monoclinic Zn3BeSi2O8 (space group #5) by r2SCAN => ρ_calc 4.42 g/cm³, energy relative to competing phases 71 meV atom⁻¹, crystal binding energy relative to isolated atoms 5.26 eV/atom
trigonal Ag9Ir13S24 (space group #162) by HSE06 => computed E_g (with SOC) 1.79 eV, ρ_calc 8.02 g/cm³, energy relative to competing phases 36 meV atom⁻¹
hexagonal Mn3Sb (space group #194) by r2SCAN => largest local moment 3.79 μB, magnetization 0.00 T, magnitude of the spin polarisation of the Fermi-level density of states 0.00 %, energy change from FM to the most stable non-FM ordering -25 meV per magnetic atom
orthorhombic GdBiFe2O6 (space group #26) by r2SCAN => ρ_calc 8.13 g/cm³, energy relative to competing phases 20 meV atom⁻¹, crystal binding energy relative to isolated atoms 5.37 eV/atom
monoclinic Na2NiSnO4 (space group #10) by r2SCAN+U => computed bandgap energy 2.3 eV
tetragonal Cd2AuGaTe4 (space group #82) by r2SCAN+rVV10 => total magnetic moment per atom 0.0 μB/atom
trigonal Ca2(O2)Cl2 (space group #164) by r2SCAN+rVV10 => formation energy from the elements -2.4 eV/atom
monoclinic GaIrSe3 (space group #12) by r2SCAN+rVV10 => volume 21 A^3/atom
CaLa2Ga4As4O2 (space group P-3m1), temperature: 300 by Boltzmann equation in PET-MAD, on a structure that the potential relaxed and DFT didn't => direction-averaged lattice thermal conductivity at 300 K from the phonon BTE with a machine-learning interatomic potential 6.79 W m-1 K-1, MLIP-BTE lattice thermal conductivity κ_L in the best-conducting direction at 300 K 7.92 W m-1 K-1, lattice thermal conductivity along the least conductive direction at 300 K (BTE, machine-learned potential) 4.54 W m-1 K-1, highest-to-lowest directional ratio of lattice thermal conductivity κ_l at 300 K obtained by solving the BTE with a machine learning potential (MLP) 1.74, mean phonon thermal conductivity κ_ph at 300 K for isotopically pure material (Boltzmann transport, machine-learned force field) 6.85 W m-1 K-1, mean ratio of phonon linewidth to phonon frequency at 300 K from the Boltzmann equation with MLIP force constants 1.32 %
Ir by r2SCAN => volume 14 A^3/atom [lab value: volume = 14.15 Å³/atom (diffraction)]
monoclinic YCu2O4 (space group #15) by HSE06 (remark: without scattering by spins) => lattice thermal conductivity κ_a at 300 K (Boltzmann transport, HSE06 hybrid functional) 16.95 W m-1 K-1, b-axis lattice thermal conductivity at 300 K (HSE06, phonon BTE) 17.64 W m-1 K-1, lattice thermal conductivity along the c axis at 300 K (BTE, HSE06) 17.57 W m-1 K-1, directionally averaged lattice thermal conductivity κ_L of the isotopically pure crystal at 300 K from the HSE06 phonon BTE 16.97 W m-1 K-1, κ_L along the highest-κ_L direction (BTE, HSE06, 300 K) 17.72 W m-1 K-1
MnFeNi6 (space group P4/mmm) by r2SCAN => largest local moment 3.57 μB, magnetization 1.44 T, magnitude of the spin polarisation of the Fermi-level density of states 30 %, energy change from FM to the most stable non-FM ordering 63 meV per magnetic atom
Mg2GeS3 (space group P21/m) by HSE06+D3 => formation energy from the elements -1.2 eV/atom
tetragonal Li2B4O7 (space group #110), temperature: 300 by r2SCAN => lattice thermal conductivity along the most conductive direction at 300 K (BTE, r2SCAN) 3.19 W m-1 K-1, direction-averaged phonon thermal conductivity of the isotopically pure crystal at 300 K from the Boltzmann transport equation with r2SCAN 2.90 W m-1 K-1, proportion of heat-carrying phonon scattering due to four-phonon interactions in an r2SCAN BTE calculation at 300 K 7.0 %, κ-weighted median phonon MFP (r2SCAN, BTE, 300 K) 20.6 nm, κ_ph,a (300 K, r2SCAN BTE) 3.19 W m-1 K-1, b-axis lattice thermal conductivity at 300 K from the Boltzmann transport equation with r2SCAN 3.19 W m-1 K-1
Si2TeS (space group P1) by r2SCAN+rVV10 => ρ_calc 3.46 g/cm³, energy relative to competing phases 85 meV atom⁻¹, crystal binding energy relative to isolated atoms 4.04 eV/atom
orthorhombic Bi2BeO4 (space group #70) by r2SCANh => formation energy from the elements -1.6 eV/atom
rhombohedral NiGeO3 (space group #148), temperature: 300, grain: 20 by Boltzmann equation in r2SCAN+U (remark: without scattering by spins) => r2SCAN+U BTE lattice thermal conductivity κ_lat at 300 K, averaged over x, y and z 18.06 W m-1 K-1, minimum over directions of the lattice thermal conductivity κ_l at 300 K from Boltzmann transport using r2SCAN with a Hubbard U correction 16.44 W m-1 K-1, r2SCAN+U Boltzmann-transport phonon thermal conductivity anisotropy factor (highest/lowest direction) at T = 300 K 1.15, r2SCAN+U direction-averaged lattice thermal conductivity κ_L for 20 nm grains at 300 K 5.6 W m-1 K-1
orthorhombic LuAlGeO5 (space group #55) by r2SCAN => volume 10 A^3/atom
MgGa2GeN4 (space group Cmc21), (100) surface by r2SCAN => surface energy 1.7 J/m2
monoclinic MnTi2O5 (space group #15) by HSE06 => computed minimum direct band gap 2.45 eV
triclinic Ag3NOF10 (space group #1) by HSE06 => computed minimum direct band gap 2.76 eV
hexagonal CaPo (space group #194), temperature: 300 by Boltzmann equation in r2SCAN+rVV10 => mean κ_lat at T = 300 K obtained by solving the phonon Boltzmann equation with r2SCAN force constants 4.09 W m-1 K-1, smallest principal value of the lattice thermal conductivity tensor at 300 K from the Boltzmann transport equation with r²SCAN 4.04 W m-1 K-1, anisotropy factor κ_lat(max)/κ_lat(min) at T = 300 K from the BTE with the r2SCAN meta-GGA 1.04, average phonon broadening relative to mode frequency at 300 K from the BTE with the r2SCAN functional 1.93 %, ratio of coherence conductivity κ_c to total lattice thermal conductivity κ_L at 300 K (BTE with the r2SCAN functional) 3.33 %
Cs2LiCu5Se6 (space group Pmn21) by r2SCAN => minimum plasma energy over polarizations 1.72 eV, E_p,mid/E_p,max of the three principal plasma energies 0.79, flat-surface solar absorptance 64 %, light transmittance τ_v of a layer of thickness 200 nm under daylight illumination 12 %, localized surface plasmon resonance quality factor −ε_1/ε_2 at 555 nm 0.00, optical reflectivity at a wavelength of 555 nm 6 %
tetragonal NiSc6N4 (space group #139) by r2SCAN => resistivity ρ at 300 K 21 micro-ohm cm
alpha-SnSe, carriers: electrons, per-atom: 0.05 by r2SCAN => T_c at 0.05 e/atom electron doping (r2SCAN) 1.7 K, superconducting critical temperature T_c at an electron doping of 0.05 per atom (anisotropic theory, r2SCAN) 2.1 K, electron-phonon coupling strength calculated with r2SCAN for 0.05 added electrons per atom 0.56, logarithmic moment ω_log of the r2SCAN Eliashberg spectral function at a doping level of 0.05 e⁻/atom 9.0 meV
(0 0 1) tetragonal Be18Si5C14 surface (space group #115) by r2SCAN => IP 3.4 eV
(0 2 1) monoclinic TiGeO4 surface (space group #13) by r2SCAN => surface energy 1.2 J/m2
MgBeMn2Al4Mo3O16 (space group P3m1) by HSE06 => largest local moment 4.13 μB, magnetization 0.00 T, energy change from FM to the most stable non-FM ordering -10 meV per magnetic atom
cubic CsUO3 (space group #221) by r2SCAN => largest local moment 0.95 μB, magnetization 0.00 T, energy change from FM to the most stable non-FM ordering -15 meV per magnetic atom
trigonal Mg(BF4)2 (space group #164) by G0W0 from r2SCAN => computed E_g^dir (G0W0+SOC) 14.24 eV, computed difference between the direct and fundamental band gaps (G0W0+SOC) 0.12 eV
Pt3S2 (space group Cmmm) by r2SCAN+rVV10 => total magnetic moment per atom 0.0 μB/atom
rhombohedral GaAlSiO4 (space group #161) by r2SCAN => computed bandgap energy 3.9 eV